When orthorhombic Au3Al [Immm] is calculated with HSE06, the average volume per atom is 16.8 A^3/atom.

When orthorhombic HfMoVN3 [Imm2] is calculated with PBEsol+DMFT, the highest long-lived on-site d-electron moment in the paramagnetic (PM) phase is 0.701 Bohr magnetons, the largest instantaneous d-electron local moment is 1.884 Bohr magnetons and the effective mass enhancement is 1.653.

We ran r²SCAN+D3(BJ) on trigonal Nb4ZrS9Te [P3m1] and found that its computed band gap is 0.00 eV.

We ran HSE06 on Al7P3As2Sb2 [R3m] and found that its computed lowest direct bandgap is 1.278 eV.

When TaAgCo2 [P4/mmm] (on the lattice of TaAgAl2) is calculated with WC, the average DOS within approximately ±0.2 eV of the Fermi level is 0.974 states/eV per atom and the mean magnitude of the group velocity on the Fermi surface is 3.771 10⁵ m/s.

We ran SevenNet-l3i5 (machine-learned potential) on CdZn2OTe2 [Imm2] (remark: doubtful: it relaxed to a cell whose proportions differ from the given one's by over 8%) and found that its highest zone-center phonon frequency of the computed cell is 304.9 cm^-1.

We ran PBEsol on orthorhombic Hf2TiSiO8 [Cmm2] and found that its enthalpy of formation is -3.14 eV/atom.

When tetragonal NaCdPO4 [I-4] is calculated with GW (G0W0@r²SCAN), the computed band gap is 6.01 eV.

When SrSF [C2/m] is calculated with LDA, the computed lowest direct bandgap is 2.698 eV.

We ran PBEsol on cubic Na4BaSr3As4 [P-43m] (remark: doubtful) and found that its mean electronic dielectric constant ε_∞ is 6.688 and its n_∞ (orientational average) is 2.586.

When monoclinic Zn3AsBr3 [Pm] is calculated with r²SCAN+D3(BJ), the static dielectric constant κ is 8.4.

We ran HSE06 on monoclinic Cs2RbIr3S6 [Cm] and found that its average volume per atom is 21.9 A^3/atom.

We ran SevenNet-l3i5 (machine-learned potential) on Ca3Ga3Si2NbO14 [P321] and found that its average volume per atom is 12.8 A^3/atom.

We ran PBEsol on tetragonal Sr2RhGaN [P4/mmm] and found that its frequency of the lowest Γ-point optical mode (negative values denote imaginary frequencies) is 26.25 cm^-1.

When hexagonal Sc2Sn [P6_3/mmc] (on the lattice of Ti2Sn) is calculated with WC, the average DOS within approximately ±0.2 eV of the Fermi level is 1.256 states/eV per atom.

When orthorhombic ZrHf3C4 [Cmmm] is calculated with BLYP, the average volume per atom is 13.1 A^3/atom.

When tetragonal K2NaTiOF5 [I4mm] is calculated with PBEsol, the computed band gap is 4.20 eV.

We ran LDA on Ga4Te3Se [Pm] (+4.5% shear strain between [100] and [010]) and found that its strain-induced change in total energy is 5.530 meV atom⁻¹ and its τ is 1.415 GPa.

We ran DD-r²SCANH on BeInAlTe4 [I-4] and found that its computed band gap is 1.66 eV.

When monoclinic Rb2CN2 [C2/m] is calculated with LDA, the directional harmonic mean hole mass ⟨1/m_h*⟩⁻¹ is 2.388 m₀.

We ran rVV10 on triclinic TaWS4 [P1] and found that its computed band gap is 0.00 eV.

We ran r2SCAN on YTeF [C2/m] (remark: doubtful) and found that its mean electronic dielectric constant ε_∞ is 6.548 and its n_∞ (orientational average) is 2.559.

When Pd5CdAs [P4/mmm] is calculated with rVV10, the average volume per atom is 17.1 A^3/atom.

We ran r2SCAN on tetragonal YLuPAsO8 [I-4m2] and found that its average electron effective mass is 0.56 m₀.

When trigonal SbSBr [P3m1] is calculated with SG4 (remark: doubtful: it includes the strain energy of another functional's geometry), the enthalpy of formation is -0.41 eV/atom.

When Al6P5As [C222] (+2.4% uniaxial strain along [010]) is calculated with PBEsol, the computed band gap is 1.29 eV.

When CsGeSbBr6 [P312] is calculated with r²SCAN+D3(BJ), the frequency of the lowest Γ-point optical mode (negative values denote imaginary frequencies) is -56.25 cm^-1, the mean electronic dielectric constant ε_∞ is 3.724, the n_∞ (orientational average) is 1.930 and the signed birefringence (n_ε − n_ω) is -0.289.

When wurtzite CdTe (+4.5% shear strain between [11-20] and [1-100]) is calculated with PBEsol (remark: without LO-TO splitting), the highest Γ-point phonon frequency is 146 cm^-1. Measurements on unstrained CdTe (F-43m) find a highest zone-centre phonon of 141 cm⁻¹ (Raman scattering).

When cubic Mn2FePb [F-43m] is calculated with LDA (remark: not the ground state), the average DOS within approximately ±0.2 eV of the Fermi level is 1.361 states/eV per atom, the mean magnitude of the group velocity on the Fermi surface is 2.009 10⁵ m/s, the spin polarization P close to the Fermi level is -50.28 % and the highest spin magnetic moment among all atomic sites is 3.317 Bohr magnetons.

We ran HSE06 on TlScCdF6 [P312] and found that its frequency of the lowest Γ-point optical mode (negative values denote imaginary frequencies) is 44.07 cm^-1.

When rhombohedral Cd3ZnSe4 [R3m] (at 1 GPa) is calculated with r2SCAN, the frequency of the lowest Γ-point optical mode (negative values denote imaginary frequencies) is 26.66 cm^-1.

When tetragonal KBTiO4 [I-4] is calculated with HSE06+BSE, the binding energy E_bind of the lowest momentum-direct exciton is 1.772 eV, the E_X (lowest bright state) is 4.309 eV and the BSE refractive index at 589 nm is 1.836.